Computed values

ordered Ga₀.₅Al₀.₅N (P3m1, no. 156) by DFT-PBEsol => volume 10.9 Å3/atom
MgZnSSe (Pm, no. 6), (2+2) SL by DFT-PBE => volume 23.3 Å3/atom
4H-ZnSe (P63mc) by DFT-PBE => volume 23.6 Å3/atom; vs measured: ZnSe (F-43m): volume 22.76 Å³/atom (diffraction)
FeCoB2 (Amm2) by PET-OMat-S (machine-learned potential) => volume 7.9 Å3/atom
Cd₂MgZnTe₄ (P222₁, no. 17), (2+2) SL by PET-OMat-S (machine-learned potential) => volume 34.1 Å3/atom
ordered AlSb₀.₅As₀.₅ (Pca2₁, no. 29), (2+2) SL by PBE+D3(BJ) => volume 25.7 Å3/atom
Co2SSe (P-6m2) by MACE-MPA-0 (machine-learned potential) => volume 13.8 Å3/atom
TaWSe₂S₂ (P3m1, no. 156), (4+4) SL by PBE+D3(BJ) => volume 19.3 Å3/atom
SnGeSTe (P4mm, no. 99) by PET-OMat-S (machine-learned potential) => volume 28.1 Å3/atom
CsSnCl₂Br perovskite (P4/mmm, no. 123) by DFT-PBEsol => volume 35.4 Å3/atom
TaCrP₂ (Imm2, no. 44) by PET-OMat-S (machine-learned potential) => volume 14.4 Å3/atom
ordered Si₀.₅Ge₀.₅C₃ (P-4m2, no. 115), (2+2) SL by PET-MAD-S 1.6 (machine-learned potential) => volume 8.3 Å3/atom